Simulation summary

[LDA] cubic VCoGe (space group F4̄3m, #216): volume = 13.1 Å³/atom
[r²SCAN] rhombohedral BiRuF₆ (space group R3̄, #148): formation energy = -2.15 eV/atom
[r²SCAN] trigonal Mg₃Cu₂Cd₂P₄ (space group P3̄m1, #164): density = 4.719 g/cm³, mean distance to the nearest neighbour = 2.533 Å, lattice constant a = 4.008 Å, lattice constant c = 13.88 Å, mean distance from the Cd site to its 7 nearest neighbours = 2.800 Å
[r2SCAN+D3(BJ)] rhombohedral As₂O₃ (arsenic trioxide) (space group R3m, #160), -2% strain applied along the [11̄00] axis: volume = 17.9 Å³/atom; vs experiment: unstrained As2O3 (P21/c): volume = 15.74 Å³/atom (diffraction)
[PBEsol] hexagonal Y₃RuSn₃Ge₂ (space group P6̄2m, #189), +1.5% strain applied along the [11̄00] axis: volume = 21.7 Å³/atom
[r²SCAN] monoclinic Au₂HgSiS₃Se (space group Cm, #8) (remark: without LO-TO splitting): highest zone-center phonon frequency = 505 cm-1
[r²SCAN] cubic CdO (cadmium oxide) (space group Fm3̄m, #225), biaxial ε_∥ = -0.8%, (001) plane: density = 8.153 g/cm³, mean distance to the nearest neighbour = 2.343 Å, shortest distance from O to its first shell of neighbours = 2.343 Å, longest distance from O to its first shell of neighbours = 2.381 Å, strain normal to the (001) plane = 0.814 %; vs experiment: unstrained CdO (cubic, Fm-3m): density = 8150 kg/m³ (298 K)
[rVV10] C12H4F4Cl2O2 (space group P-1), at 3 GPa: lowest optical phonon at the zone centre (negative if imaginary) = 56.01 cm⁻¹
[r²SCAN] tetragonal RuCu₃Ga₅ (space group I4̄m2, #119), pressure: 20 GPa (remark: doubtful): density of states within about 0.2 eV of the Fermi level = 0.366 states/eV per atom
[HSE06] Zr3Ti3Ir2 (space group R32): calculated band gap = 0.00 eV
[optPBE-vdW] orthorhombic C₃Te₂ (space group Cmce, #64), pressure: 4 GPa: volume = 17.8 Å³/atom
[r²SCAN] TiNiCu2 (space group P21/m), -1% biaxial strain in the (001) plane: volume = 12.2 Å³/atom